Computed values

Crystal  Symmetry  Case  Theory  Remark  Result  lab value
Mg2RuH6  Fm-3m  at 12 GPa  r²SCAN  -  volume per atom 7 Å³/atom  -
RuCuCo  P3m1  -  GGA-PBEsol  -  ΔH_f 0.2 eV per atom  -
C10H10F6IN2P  C2/m  -  SevenNet-0+D3(BJ) (machine-learned potential)  -  volume per atom 12 Å³/atom  volume = 12.43 Å³/atom (170 K, diffraction)
CoAg  R-3m  NSP calculation  mBEEF  -  electronic DOS in a window of about ±0.4 eV centered on the Fermi energy 1.435 states/eV per atom  -
BaNa2GeSSe3  P1  -  SevenNet-l3i5+D3(BJ) (machine-learned potential)  -  volume per atom 26 Å³/atom  -
CaV2O6  C2/m  -  r²SCAN  -  shortest center-to-vertex distance in the Ca coordination polyhedron 2.329 angstrom; longest Ca–neighbour distance in the first coordination sphere 2.357 angstrom  -
CsScH2P2O8  P21/c  +4.5% [100] uniaxial strain, lateral dimensions fixed  GGA-PBEsol  -  lowest ω_opt(Γ) (< 0 if imaginary) 27.99 1/cm; ε_∞ (isotropic average) 2.870; static refractive index n(0) averaged over directions 1.694  -
Ca3HfTiO7  I4mm  -  GW (G₀W₀@r2SCAN)  -  calculated band gap E_g 3.7 eV  -
Ga2AlSb2As  C2221  -  SCAN  -  calculated band gap E_g 0.5 eV  -
PrMnTiSn2  I-4m2  -  MACE-MPA-0 (machine-learned potential)  -  second-order elastic constant C44 31.84 GPa; polycrystalline Poisson's ratio ν (Hill average) 0.308; longitudinal sound velocity v_l (polycrystalline) 3.962 km/s; S-wave velocity of the polycrystalline material 2.086 km/s; θ_D from elastic constants 243.9 K  -
Bi2O2S  Pnnm  +1% equibiaxial strain in (100)  GGA-PBEsol  -  electron effective mass m* 0.18 m_0  -
AuCd2InS4  I-42m  -  HSE  -  calculated direct gap E_g,dir 1.149 eV  -
Al2TeS4  C2/m  -  rev-vdW-DF2  -  calculated direct gap E_g,dir 1.707 eV  -
YZn3Al2  Cmmm  on the lattice of YCu3Al2  BLYP  -  electronic DOS in a window of about ±0.2 eV centered on the Fermi energy 0.405 states/eV per atom  -
NiCu2Sn4  R-3m  -3% equibiaxial strain in (0001)  MACE-MPA-0 (machine-learned potential)  -  volume per atom 20 Å³/atom  -
LaF2I  R-3m  -3% equibiaxial strain in (0001)  rev-vdW-DF2  -  volume per atom 21 Å³/atom  -
NiIrGe2  P21/c  -2.25% biaxial strain in the (001) plane  r²SCAN  -  longest Ge–neighbour distance in the first coordination sphere 2.962 angstrom; lattice strain Δd/d_0 of the (001) planes 2.030 %  -
Ca3SiO  Imma  +1% uniaxial strain along [100]  GGA-PBEsol  -  volume per atom 20 Å³/atom  unstrained Ca3SiO (Pnma): volume = 20.98 Å³/atom (diffraction)
UCuSn  P63/mmc  -  GGA-PBEsol  -  volume per atom 19 Å³/atom  -
CaMg  Pm-3m  -  GGA-PBEsol  -  second-order elastic constant C44 26.92 GPa; polycrystalline Poisson's ratio ν (Hill average) 0.269; longitudinal sound velocity v_l (polycrystalline) 5.108 km/s; S-wave velocity of the polycrystalline material 2.871 km/s; θ_D from elastic constants 305.3 K  -
CdPt4PdSb  P4/mmm  -  HSE  doubtful: it includes the strain energy of another functional's geometry  ΔH_f -0.5 eV per atom  -
MoRh6Ga  P4/mmm  -1.2% [100] uniaxial strain  BEEF-vdW  -  electronic DOS in a window of about ±0.2 eV centered on the Fermi energy 0.664 states/eV per atom  -
Mg6FeS6O2  I4/mmm  -  GGA-PBEsol  -  net spin moment 0.1 Bohr magnetons per atom  -
Co2SSe  I-42d  -  AM05  -  lowest ω_opt(Γ) (< 0 if imaginary) -119.4 1/cm  -
Ag5Cu3  P2/m  +0.8% equibiaxial strain in (001)  r2SCAN+SOC  -  electronic DOS in a window of about ±0.2 eV centered on the Fermi energy 0.301 states/eV per atom  -
Pb2Sn2AsSb3  C2  with the lattice vectors of Cd2Sn2AsSb3  vdW-DF2  -  electronic DOS in a window of about ±0.2 eV centered on the Fermi energy 0.278 states/eV per atom  -
RuNi2Cu5  C2/m  -  MGGAC  -  net spin moment 0.4 Bohr magnetons per atom  -
Hf2Zr2Se7Te  Cm  at a pressure of 6 GPa  r2SCAN+D3(BJ)  -  a-axis length 24.36 angstrom; cell parameter along the b axis 3.678 angstrom; lattice constant c 6.384 angstrom; ρ_calc 7.340 g/cc; average nearest-neighbor distance ⟨d_NN⟩ 2.647 angstrom; shortest center-to-vertex distance in the Zr coordination polyhedron 2.631 angstrom  -
HfW3C2N2  R-3m  -  DFT-LDA  doubtful: it includes the strain energy of another functional's geometry  ΔH_f -0.4 eV per atom  -
CuInSn6  R-3  -  BEEF-vdW  -  electronic DOS in a window of about ±0.2 eV centered on the Fermi energy 0.498 states/eV per atom  -
La2PbI2  R-3m  -  rev-vdW-DF2  without LO-TO splitting  highest optical phonon frequency at Γ 141 1/cm  -
Ni2AuCuIn8  P422  -  rev-vdW-DF2  -  electronic DOS in a window of about ±0.4 eV centered on the Fermi energy 0.428 states/eV per atom  -